{"formula": "orthorhombic HfPtSi", "sg": "Imm2", "xc": "WC", "calculated bandgap [eV]": 0.0}
{"formula": "orthorhombic BaSrAl₄", "sg": "Imm2", "xc": "r²SCAN", "calculated bandgap [eV]": 0.0}
{"formula": "hexagonal BaNi₂Cu₃", "sg": "P6/mmm", "xc": "WC", "calculated bandgap [eV]": 0.0}
{"formula": "CsHS", "sg": "P21/m", "xc": "r²SCAN", "calculated bandgap [eV]": 3.7}
{"formula": "tetragonal NbZn₂Mg", "sg": "P4/mmm", "case": "with the lattice vectors of NbZn₂Al", "xc": "r²SCAN", "calculated bandgap [eV]": 0.0}
{"formula": "monoclinic Sb₂SSe₂", "sg": "C2/m", "xc": "vdW-DF2", "remark": "doubtful: the gap is so narrow that the bands may be crossed or inverted", "calculated bandgap [eV]": 0.1, "expt.": "Sb2SSe2 (alloy, Pnma): band gap = 1.25 eV (nanostructure, optical absorption)"}
{"formula": "tetragonal Mg₅CdZn₄Sn₂", "sg": "I4/mmm", "case": "+2.4% biaxial strain in (001), no Poisson relaxation", "xc": "GGA-PBEsol", "calculated bandgap [eV]": 0.0}
{"formula": "tetragonal Mg₄RhAg", "sg": "P4/mmm", "case": "at 4.5 GPa", "xc": "HSE", "calculated bandgap [eV]": 0.0}
{"formula": "Mo₂GaC MAX phase", "case": "uniaxially strained by +2% along [11̄00], zero transverse strain", "xc": "LAK", "calculated bandgap [eV]": 0.0, "expt.": "unstrained Mo2GaC (P63/mmc): band gap = 0 eV (a metal, no gap)"}
{"formula": "MgPtPd2", "sg": "P4/mmm", "case": "+2% biaxial strain in the (001) plane", "xc": "HSE12s", "calculated bandgap [eV]": 0.0}
{"formula": "trigonal BaSr₂Bi₂", "sg": "P3̄m1", "xc": "mTASK", "calculated bandgap [eV]": 1.6}
{"formula": "beta-BeO", "xc": "HSE", "calculated bandgap [eV]": 9.1, "expt.": "BeO (P63mc): band gap = 10.59 eV (ground-state structure, not zinc-blende; at Γ)"}
{"formula": "tetragonal Sc₂Zn", "sg": "I4/mmm", "case": "with the lattice vectors of Hf₂Zn", "xc": "HSE", "calculated bandgap [eV]": 0.0}
{"formula": "tetragonal ScAg₂In₄", "sg": "P4/mmm", "xc": "optB88-vdW", "calculated bandgap [eV]": 0.0}
{"formula": "cubic ScFe₂In", "sg": "Fm3̄m", "xc": "HSE", "calculated bandgap [eV]": 0.0}
{"formula": "CaZnOS", "sg": "P63mc", "xc": "SCAN0", "calculated bandgap [eV]": 5.1, "expt.": "band gap = 3.7 eV (hexagonal)"}
{"formula": "monoclinic Ba₃SrH₆Br₂", "sg": "Cm", "xc": "GW (G₀W₀@r2SCAN)", "calculated bandgap [eV]": 4.0}
{"formula": "PtPd2Cd", "sg": "Cmmm", "xc": "rVV10", "calculated bandgap [eV]": 0.0}
{"formula": "tetragonal GeS₂", "sg": "I4̄2d", "case": "+1.2% uniaxial strain parallel to [110]", "xc": "HSE", "calculated bandgap [eV]": 3.8, "expt.": "unstrained GeS2 (phase not stated): band gap = 3.4 eV"}
{"formula": "tetragonal Tl₃H₂F", "sg": "I4/mmm", "xc": "GW (G₀W₀@r2SCAN)", "calculated bandgap [eV]": 1.0}
{"formula": "tetragonal K₂BeGeTe₄", "sg": "I4̄", "case": "+3% biaxial strain parallel to (001)", "xc": "r²SCAN", "calculated bandgap [eV]": 1.1}
{"formula": "scheelite-type HfSiO₄", "sg": "I4₁/a", "xc": "HISS", "calculated bandgap [eV]": 7.7, "expt.": "HfSiO4 (amorphous): band gap = 6.0 eV"}
{"formula": "RbLiSeO4", "sg": "F-43m", "case": "on the lattice of CsLiSeO4", "xc": "HSE", "calculated bandgap [eV]": 5.9}
{"formula": "tetragonal HfTiAl₂", "sg": "P4/mmm", "case": "sheared by +3% between the [001] and [110] axes", "xc": "HSE", "calculated bandgap [eV]": 0.0}